DFT results

Crystal, Space group, Case, Method, Remark, Result, observed
Cs2KFeF6, Fm-3m, (210) surface, DFT-r2SCAN, -, surface energy 0.45 J/m², -
Mg4Al2Te7, "P21, No. 4", -, DFT-r2SCAN, -, density 3.98 g/cm³; energy above competing phases 21 meV/atom; cohesive energy 3.16 eV/atom, -
hexagonal C40 titanium disilicide, -, -, "r2SCAN, Reuss's bound at 300 K", -, Reuss bulk modulus at 300 K by r2SCAN 143.8 GPa, "TiSi2 (Fddd): bulk modulus = 148.9 GPa (single crystal, Hill average of Nakamura's measured elastic constants)"
Li2Lu2Y4N7, "R3m, No. 160", -, DFT-r2SCAN, the magnetic order is undecided, largest atomic moment 0.15 μB; magnetisation 0.03 T; size of the spin polarisation at Fermi level 45 %; lead of parallel spins over the best other order 1 meV per magnetic atom, -
Ca3Lu2Ta2Mo3O20, "C2/c, No. 15", gap: G0W0, "r2SCAN with the gap of G0W0 from r2SCAN, with independent particles", -, highest principal long-wave refractive index 2.01; energy of the single oscillator that stands for its dispersion 10.4 eV, -
Mg2Ga2(CN2)5, "P-1, No. 2", -, r2SCANh, -, energy of formation -0.32 eV per atom, -
LaBiTc2O10, P1, -, r2SCANh, -, volume 15.7 Å³ per atom, -
Pb4La2O7, "P-1, No. 2", -, "r2SCAN with independent particles and HSE06's gap, where absorption reaches 1 per μm", "by direct transitions alone, 0.09 eV above the indirect gap", photon energy at which absorption reaches 1 per μm 3.50 eV, -
Sc2TlC, "P63/mmc, No. 194", -, DFT-r2SCAN, -, cohesive energy 5.01 eV/atom; states at Fermi level 0.602 per eV per atom, -
Zn4Ge3Se10, "I-42d, No. 122", -, "a photodiode's simulation (drift-diffusion, with HSE06's gap and AMSET on r2SCAN's bands)", -, photodiode bandwidth 29.46 GHz; bandwidth-efficiency product 28.48 GHz; saturation current density 5763.3 A/cm²; quantum efficiency at 470 nm 97 %, -
ZrNbN, "P4/nmm, No. 129", -, DFT-r2SCAN, -, calculated band gap 0.00 eV, -
CoAlSi, F-43m, -, DFT-r2SCAN, -, bulk modulus 160 GPa, -
Li2Ga2Nb2O9, "P-3c1, No. 165", (0001)-oriented surface, DFT-r2SCAN, -, ionization potential 7.11 eV, -
Ba2AlNbO6, Fm-3m, -, DFT-r2SCAN, -, density 6.42 g/cm³; energy above competing phases 10 meV/atom; cohesive energy 6.34 eV/atom, -
CuSi2, Fm-3m, (211) surface, DFT-r2SCAN, -, surface energy 0.72 J/m², -
AlCrP2O2N4, "Cm, No. 8", -, DFT-HSE06, -, calculated least direct gap 4.07 eV, -
Sc2Hf2InGaN2, "P3m1, No. 156", -, "phonons alone in r2SCAN, at 300 K", -, mean free path of electrons at 300 K in r2SCAN 13.1 nm, -
Rb2Sc(HPO3)2Cl, "P-3m1, No. 164", -, DFT-r2SCAN, without LO-TO splitting, top optical phonon 2367 cm⁻¹, -
Mg5Te4Se, "P3m1, No. 156", -, r2SCAN+rVV10, -, calculated band gap 2.44 eV, -
HfTi2Nb4, "R-3m, No. 166", -, DFT-r2SCAN, the magnetic order is undecided, largest atomic moment 0.56 μB; magnetisation 0.08 T; size of the spin polarisation at Fermi level 21 %; lead of parallel spins over the best other order 3 meV per magnetic atom, -
magnesium tetraphosphide (MgP4), "P21/c, No. 14", -, r2SCAN+rVV10, -, energy of formation -0.40 eV per atom, -
CdIn7Ga2ON9, "P1, No. 1", -, DFT-r2SCAN, -, energy of formation -0.29 eV per atom, -
Os5Al3, P4/mmm, -, DFT-r2SCAN, -, energy of formation -0.25 eV per atom, -
ScMgAg2, "Fm-3m, No. 225", -, DFT-r2SCAN, -, density 6.27 g/cm³; energy above competing phases -23 meV/atom; cohesive energy 3.13 eV/atom; states at Fermi level 0.59 per eV per atom, -
NbNiGe, Pnma, no spin, DFT-r2SCAN, -, volume 14.1 Å³ per atom, -
InGa2Se4, "Cc, No. 9", -, TASK, -, calculated excess of the least direct gap over the band gap in TASK 0.06 eV, -
Ir3InB, "Pm-3m, No. 221", -, DFT-r2SCAN, -, shear modulus 106 GPa; Young's modulus 280 GPa, -
Pt2Au4In, "I4/mmm, No. 139", -, DFT-r2SCAN, -, volume 17.2 Å³ per atom, -
TlCuCd2Sb2Se2S4, "Pmn21, No. 31", -, DFT-r2SCAN, -, shear modulus 6 GPa; Young's modulus 14 GPa, -
Fe2IrH6, "R-3m, No. 166", -, DFT-r2SCAN, the magnetic order is undecided, largest atomic moment 2.92 μB; magnetisation 1.01 T; size of the spin polarisation at Fermi level 100 %; lead of parallel spins over the best other order 1.8 meV per magnetic atom, -
MgZr2O5, "Cmcm, No. 63", -, a fit to the RPA's screening (on r2SCAN's bands), -, inverse range of the screening 1.36 Å⁻¹, -
Nb2O3F3, "P2, No. 3", -, DFT-HSE06, -, energy of formation -2.91 eV per atom, -